PW91 run on body-centered cubic Nb finished: N(E) within ~0.2 eV of EF = 1.478 states/eV per atom, average Fermi velocity = 5.730 10⁵ m/s
MACE-MPA-0 (machine-learned potential) run on orthorhombic ordered Zn0.25Cd0.75S0.25Se0.25Te0.5 (Pmm2, No. 25) finished: transverse acoustic velocity vT in polycrystalline form = 1.723 km s⁻¹, Debye temperature (elastic) = 184.3 K
r²SCAN+D3(BJ) run on ε-GaTe (P-6m2, No. 187), sheet, 3-layer finished: energy of cleavage = 0.25 J m⁻²
GGA-PBEsol run on trigonal LaO3Y (P3m1, No. 156), neutral Y antisite on the La site, +2% biaxial (0001) strain, 30-atom supercell, elemental reference states finished: E_f = -0.23 eV
GGA-PBEsol run on tetragonal O3SrTi (P4mm, No. 99) finished: calculated bandgap = 1.82 eV [expt.: O3SrTi (Pm-3m): band gap = 3.2 eV (bulk)]
DFT-LDA run on graphite (C) (P63/mmc, No. 194), sheet, 3-layer finished: energy of cleavage = 0.14 J m⁻²
HSE run on trigonal As2In3Sb(11-20) surface (P3m1, No. 156), 8.8 Å slab finished: calculated direct gap Eg,dir = 1.396 eV
r²SCAN+SOC run on Na3Sn (I4/mmm) finished: N(E) within ~0.2 eV of EF = 0.301 states/eV per atom, average Fermi velocity = 7.264 10⁵ m/s
PET-OMat-S (machine-learned potential) run on TiVSi2 (Immm) finished: wavenumber of the lowest-lying optical phonon at the Brillouin zone centre (negative if imaginary) = 81.34 1/cm
GGA-PBEsol run on monoclinic ordered Hf0.5Ti0.5O2(100) surface (C2/m, No. 12), 5.1 Å slab finished: E_vac − E_CBM = 3.39 eV
r²SCAN run on monoclinic ordered Ge0.0625Si0.9375 (Cm, No. 8), Al substituting for Si (site 3 of 15), site fraction 1/45 (remark: doubtful) finished: substitution energy = 0.60 eV
PBE+D3(BJ) run on δ-BrH4N(110) surface, 8.4 Å slab finished: ionization energy = 5.50 eV
GGA-PBE run on orthorhombic Ge2Si2TaTi3 (Pmmm, No. 47), neutral Ta monovacancy, 32-atom simulation cell, with respect to the elemental phases finished: E_f = 0.98 eV
r²SCAN run on Li2Si (R-3m) finished: N(E) within ~0.4 eV of EF = 0.177 states/eV per atom
HSE06@PBE run on monoclinic S2Zr(001) surface (P21/c, No. 14), 12.4 Å slab finished: ionization energy = 5.93 eV [expt.: S2Zr (P-3m1): ionisation energy = 6.9 eV (single crystal, (001) face, photoemission threshold)]
DFT-LDA run on MoSi2-type AlAu2 (I4/mmm, No. 139) finished: cell volume per atom = 15.9 Å³ per atom
r²SCAN+D3(BJ)-ATM run on trigonal CuScSi (P31m, No. 157), Ti substituting for Sc, site fraction 1/9 finished: N(E) within ~0.4 eV of EF = 0.247 states/eV per atom
r²SCAN run on YInScAlO6 (R3) finished: formation energy referenced to the R3 phases of Y2ScAlO6 and In2ScAlO6 = 10.58 meV atom⁻¹
GGA-PBEsol run on orthorhombic C3TiZr2(001) surface (Immm, No. 71), 4.9 Å slab (remark: doubtful: it includes the strain energy of another functional's geometry) finished: surface formation energy = 3.51 J m⁻²
HSE06@PBE run on rhombohedral BiSbSeTe2 (R3m, No. 160), sheet, 3-layer finished: calculated bandgap = 0.49 eV
r²SCAN run on tetragonal SiTiY(100) surface (P4/nmm, No. 129), 10.1 Å slab finished: N(E) within ~0.2 eV of EF = 0.553 states/eV per atom, spin polarisation of the electronic states near the Fermi level = -14.28 %, maximum local spin moment = 0.899 μ_B
GGA-PBE run on cubic Mn(001) surface (P4132, No. 213), 4.4 Å slab (remark: doubtful: it includes the strain energy of another functional's geometry) finished: surface formation energy = 3.29 J m⁻²
GGA-PBE run on cubic Cu3Pt(111) surface (Pm-3m, No. 221), 8.6 Å slab finished: WF = 4.95 eV
GGA-PBE run on tetragonal CuLiO(110) surface (I4/mmm, No. 139), 6.0 Å slab finished: surface formation energy = 0.31 J m⁻²